Simulation summary

We ran PBEsol on In10N2AsP3Sb4 (Pm) (remark: doubtful: the cell and its end members may not have kept one structure) and found that its enthalpy of mixing ΔH_mix from the R3m end members In5NP2Sb2 and In5NAs2Sb2 is 0.267 meV/atom.
We ran rSCAN on monoclinic ordered CdSiP0.5As1.5 (C2) and found that its effective mass of electrons is 0.11 m_e.
We ran optB86b-vdW on hexagonal MgGa2 (0001) (P63/mmc) (10.2 Å thick layer) and found that its density of states within about 0.2 eV of the Fermi energy is 0.374 states/eV per atom.
We ran r2SCAN on Nb_Zr (q = 0) in rhombohedral ZrNb4VN6 (R3) (48-atom supercell) and found that its mean radial displacement of the defect's first coordination shell (positive outward) is -0.041 Å and its maximum atomic displacement in the host lattice is 0.042 Å.
When trigonal MgLaCuP2 (11-20) (P3m1) (8.2 Å thick layer) is calculated with MACE-MPA-0 (machine-learned potential), the surface energy is 0.91 J m-2.
We ran HSE06 on V_Fe (q = 0) (site 2 of 3) in orthorhombic Fe5NiB6 (Amm2) (36-atom supercell) and found that its density of states within about 0.4 eV of the Fermi energy is 0.245 states/eV per atom, its spin polarisation near the Fermi level is -26.84 %, its total spin moment m_s of the cell is 28.65 Bohr magnetons and its maximum spin magnetic moment on a single atom is 2.398 Bohr magnetons.
We ran r2SCAN on Co substituting for Al in chalcopyrite AgAlSe2 (I-42d) (1 in 8) and found that its calculated maximum gap around the Fermi energy is 0.662 eV and its calculated HOMO-LUMO energy gap ΔE_HL is 0.000 eV. When undoped AgAlSe2 (I-42d) is measured, the band gap is 2.7 eV (powder, diffuse reflectance).
We ran PBEsol on orthorhombic BaAl2Se2Te2 (Cccm) and found that its reciprocal of the direction-averaged inverse hole effective mass is 0.654 m_e.
We ran PBEsol on the (110) surface of MgPt4Pd4 (I4/mmm) (11.8 Å film) and found that its surface energy is 2.12 J m-2.
When tetragonal Fe2Ir3Zn (101) (P4/mmm) (7.8 Å thick layer) is calculated with HSE06 (remark: doubtful), the workfunction is 4.46 eV.
When Hf substituting for Sb in SbFeO2F2 (C2/c) (1 in 6) is calculated with r2SCAN (remark: doubtful: two programs disagree under PBEsol), the substitutional energy is -4.90 eV.
When the (11-20) surface of Ba2PtNi (R3m) (4.3 Å film) is calculated with HSE06 (remark: doubtful: it includes the strain energy of another functional's geometry), the surface energy is 0.52 J m-2.
When In_Si (site 2 of 2) in monoclinic Pt4Ni2GeSi2 (Pm) (site fraction 1/8) is calculated with PBEsol, the density of states within about 0.4 eV of the Fermi energy is 0.317 states/eV per atom.
We ran r2SCAN+SOC on Ti_Sc in cubic ScTaCr4 (F-43m) (site fraction 1/4) and found that its density of states within about 0.4 eV of the Fermi energy is 0.570 states/eV per atom.
When orthorhombic ScAsTe (010) (Pnma) (5.8 Å thick layer) is calculated with r2SCAN+SOC (remark: doubtful: it includes the strain energy of another functional's geometry), the surface energy is 0.95 J m-2.
When Hg_In (12-fold site) in tetragonal In2Au2Sn3 (I4mm) (site fraction 1/10) is calculated with MS-B86bl, the density of states within about 0.4 eV of the Fermi energy is 0.392 states/eV per atom.